Computed values

Compound, Space group, Case, Theory, Result, experimental value
yttrium gold germanide (YAuGe), #186, -, r²SCAN, V/N 20.9 A^3/atom, volume = 20.52 Å³/atom (diffraction)
SbTe3, #123, -, r²SCAN+rVV10, shear modulus μ 10.7 GPa; E 30.2 GPa; Poisson's ratio 0.41; mass density 6.69 g/cm^3; modulus of hydrostatic compression 57.8 GPa; universal elastic anisotropy index 20, -
intermetallic In3Ga4Sn4, #38, Sn-119 Mossbauer data, r²SCAN, average isomer shift relative to CaSnO3 or SnO2 2.77 mm/s, -
intermetallic FeRh6Ir5, #71, -, r²SCAN, V/N 13.8 A^3/atom, -
intermetallic La2YGa, #63, -, r²SCAN, formation enthalpy -0.32 eV per atom, -
intermetallic Ti5Mo, #2, -, r²SCAN, real part of the dielectric constant at a wavelength of 633 nm -1.1; ε2 at 633 nm 24, -
C6H16In2N2Se5, #15, -, r²SCAN+rVV10 shifted to the HSE06 gap, "refractive index along the b axis at 589 nm 2.07; n (λ = 589 nm, E at 6° to a) 2.07; index of refraction at 589 nm almost perpendicular to the ab-plane 2.23", -
silver indium fluoride (Ag3InF7), #8, -, r²SCAN, electric field gradient Vzz at In 3.76 ×10²¹ V/m²; asymmetry parameter of the electric field gradient at In 0.91; magnitude of the In quadrupole coupling constant 70.2 MHz; In NQR frequency ν_NQR (highest line) 10.9 MHz, -
Bi2Pd3RhO8, P-1, -, r²SCAN, real part of the dielectric constant at a wavelength of 633 nm 9.0; ε2 at 633 nm 4.7, -
magnesium zirconium nitride (MgZr5N6), #12, -, r²SCAN, electric field gradient Vzz at Mg -0.15 ×10²¹ V/m²; asymmetry parameter of the electric field gradient at Mg 0.25; magnitude of the Mg quadrupole coupling constant 0.719 MHz; Mg NQR frequency ν_NQR (highest line) 0.213 MHz, -
copper tantalum selenide (CuTa4Se8), #194, -, r²SCAN, ε2^inter(3 eV) 7.8; ε2^inter(5 eV) 12, -
C26H34Br2N2, P-1, -, r²SCAN+rVV10, bandgap pressure coefficient αP -57.9 meV/GPa; calculated volume deformation potential of the band gap aV 0.60 eV; calculated direct-gap volume deformation potential aV 0.45 eV; modulus of hydrostatic compression 10.3 GPa, -
platinum zinc antimonide (Pt12ZnSb3), #123, -, r²SCAN, Pt–Sb nearest-neighbor distance 2.75 Å; nearest-neighbour spacing d(Pt–Pt) 2.77 Å; Pt–Zn nearest-neighbor distance 2.77 Å, -
CoP3O9, #56, -, r²SCAN+U, largest local spin moment inside an integration sphere 3.09 μB; average spin splitting in the highest 1 eV of occupied states 0.013 eV; avg. spin splitting (CBM to CBM + 1 eV) 0.002 eV; energy difference E_non-AM − EAM between the most stable non-altermagnetic and altermagnetic orders -0.1 meV per magnetic atom, -
intermetallic Ni2Zn3, #123, -, r²SCAN, ε2^inter(0.5 eV) 56; ε2^inter(0.75 eV) 46; ε2^inter(1 eV) 38; ε2^inter(1.25 eV) 26; ε2^inter(1.5 eV) 19; ε2^inter(2 eV) 14, -
C10H15ClN4O2S, #2, -, r²SCAN+rVV10, magnitude of the Cl quadrupole coupling constant 7.97 MHz; Cl NQR frequency ν_NQR (highest line) 4.36 MHz, -
europium manganese osmium phosphide (EuMnOsP2), #119, Eu-151 Mossbauer data, r²SCAN, Eu isomer shift relative to EuF3 -10.2 mm/s; e²qQ for Eu -6.55 mm/s; electric field gradient Vzz at Eu -5.21 ×10²¹ V/m²; asymmetry parameter of the electric field gradient at Eu 0.33, -
thallium scandium nitride (TlSc3N2), #194, -, r²SCAN, calculated band gap with SOC 0.00 eV, -
intermetallic La3IrPt2Zn3, #189, -, r²SCAN, average volume of lanthanum atoms by Bader partitioning 21.2 Å³; average volume of iridium atoms by Bader partitioning 25.3 Å³; average volume of platinum atoms by Bader partitioning 27.7 Å³; average volume of zinc atoms by Bader partitioning 16.6 Å³, -
yttrium ruthenium zinc boride (YRu2Zn2B), #123, -, r²SCAN, electric field gradient Vzz at Zn -1.07 ×10²¹ V/m²; asymmetry parameter of the electric field gradient at Zn 0.00; magnitude of the Zn quadrupole coupling constant 3.16 MHz; Zn NQR frequency ν_NQR (highest line) 0.948 MHz; electric field gradient Vzz at B 1.54 ×10²¹ V/m²; asymmetry parameter of the electric field gradient at B 0.00, -
ErPtAs, P63/mmc, -, r²SCAN, formation enthalpy -1.37 eV per atom, -
La5SiBi2, #62, -, r²SCAN+rVV10, La–Si nearest-neighbor distance 3.00 Å; La–Bi nearest-neighbor distance 3.37 Å, -
TaRuRhAl, F-43m, -, r²SCAN, C11 235 GPa; C12 238 GPa; C44 113 GPa, -
Ni9CuZn2, P4/mmm, -, r²SCAN, hyperbolic bandwidth 0.00 eV; average interband contribution to Im(ε) in the 800–2500 nm range 47, -
LaGdZn6Si3, P-6, -, r²SCAN, g(EF) 0.12 per eV per atom, -
AgSbCl6, #12, -, r²SCAN+rVV10 shifted to the HSE06 gap, n∞ 2.04; high-frequency dielectric constant 4.15; real part of the complex refractive index at 589 nm 2.19; birefringence in the long-wavelength limit 0.302; birefringence at 589 nm 0.498; threshold energy for direct absorption of 1 per micrometer 3.08 eV, -
Sc4MgPdAl2, R-3m, -, r²SCAN, average interband contribution to Im(ε) in the 800–2500 nm range 30, -
Mo2V4C3As3, #15, -, r²SCAN, electric field gradient Vzz at Mo 2.41 ×10²¹ V/m²; asymmetry parameter of the electric field gradient at Mo 0.36; magnitude of the Mo quadrupole coupling constant 1.28 MHz; Mo NQR frequency ν_NQR (highest line) 0.376 MHz, -
intermetallic Ce2Zn17, #166, -, r²SCAN, average volume of cerium atoms by Bader partitioning 21.4 Å³; average volume of zinc atoms by Bader partitioning 15.3 Å³, -
CuZnGa, Pnma, -, r²SCAN, average volume of copper atoms by Bader partitioning 13.3 Å³; average volume of zinc atoms by Bader partitioning 14.9 Å³; average volume of gallium atoms by Bader partitioning 16.6 Å³, -
In3GeO6, #36, -, r²SCAN, real part of the dielectric constant at a wavelength of 633 nm 0.57; ε2 at 633 nm 0.47, -
C10H10N2O3, #4, -, HSE, calculated direct gap Eg^dir 4.66 eV; calculated band gap with SOC 4.64 eV, -